monoclinic Zn6S5Te (space group Cm, No. 8), ε_[100] = +2%, uniaxial by PET-OMAD-S (machine-learned potential) → volume 20.7 Å³/atom
calcite-type ScBO3 (space group R-3c) by revPBE → volume 10.5 Å³/atom [expt.: volume = 9.93 Å³/atom (diffraction)]
monoclinic Nb4AsP3 (space group Cc, No. 9), Cc ordered phase, 38% dissimilar pairs by PET-MAD-S 1.6 (machine-learned potential) → energy relative to the C2 order -5.612 meV/atom
1T-RhTe2 (space group P-3m1), -2.4% biaxial strain in the (0001) plane by r2SCAN+rVV10 → calculated band gap 0.00 eV [expt.: unstrained RhTe2 (Pa-3): band gap = 0 eV (a metal, no gap)]
orthorhombic GeSi2C2Sn (space group Imm2, No. 44) by PBE+SOC (remark: doubtful: it includes the strain energy of another functional's geometry) → formation energy 0.22 eV/atom
CdAs (space group Pbca), +1.6% biaxial strain in the (001) plane, other dimensions held by HSE06@PBE (remark: doubtful: the step to a band edge, which was taken from another method's bands, may not hold here) → calculated band gap 0.50 eV
antifluorite ReK2Br6 by PET-OMat-S (machine-learned potential) (remark: not the ground state) → volume 33.6 Å³/atom [expt.: volume = 31.65 Å³/atom (diffraction)]
hexagonal Co3Ti3Ge2Si (space group P-6, No. 174), (0001) in-plane biaxial strain of -2% by SevenNet-0 (machine-learned potential) → volume 13.3 Å³/atom
Y2AlGaO6 (space group R3) by MACE-MPA-0 (machine-learned potential) → elastic constant C44 61.62 GPa, Poisson's ratio (Hill average) 0.319, longitudinal speed of sound in a polycrystal 7.067 km/s, transverse speed of sound in a polycrystal 3.642 km/s, elastic Debye temperature 528.9 K
tetragonal Ti2Na2Sb2O (space group I4/mmm, No. 139), (001) in-plane biaxial strain of +2.4% by PBE → volume 21.2 Å³/atom [expt.: unstrained Ti2Na2Sb2O (I4/mmm): volume = 20.40 Å³/atom (diffraction)]
monoclinic VNb2TaO10 (space group Pm, No. 6) by WC (remark: doubtful: it includes the strain energy of another functional's geometry) → formation energy -2.63 eV/atom
rhombohedral Sn2Cu3Pd3 (space group R-3m, No. 166), 8 GPa by LAK → density of states within about 0.2 eV of the Fermi level 0.263 states/eV per atom
GaAl2As2Sb (space group Cm) by PBEsol → calculated band gap 0.62 eV
MgNiO2 (space group Fd-3m) by PW91 (remark: doubtful: it includes the strain energy of another functional's geometry) → formation energy -1.73 eV/atom
rhombohedral Ge3Sn3N8 (space group R-3m, No. 166) by PBEsol → formation energy 0.05 eV/atom
HfTaNbN3 (space group P3m1) by PBEsol → formation energy -1.43 eV/atom